formula  space group  case  method  computed band-gap energy [eV]  experiment
Ti-Ta-Nb-Mo compound TiTaNbMo₆  P312  -  r²SCAN  0.00  -
Nb6MoRu  Fmmm  -  MS-PBEl  0.00  -
Ag-Rh-Cu-Al compound Ag₃Rh₃Cu₆Al₄  Cm  -  HSE06  0.00  -
AlB5N6  P3m1  at 9 GPa  GW (G0W0@PBE)  4.61  -
Hf-Ir-Ni compound Hf₂Ir₃Ni₃  Pmmm  -0.75% biaxial strain in the (010) plane  r²SCAN  0.00  -
K3MnO4  I-42m  -  TPSS  1.65  -
naphthalene (C₁₀H₈)  -  at 1 GPa  DD-RSH-CAM  5.15  C10H8 (P21/c) at ambient pressure: band gap = 5.0 eV (lower end of the quoted range of measured gaps)
zirconium titanium oxide (Zr₃TiO₈)  I4̄2m  +0.8% biaxial strain in the (001) plane  GW (G0W0@r2SCAN)  5.29  -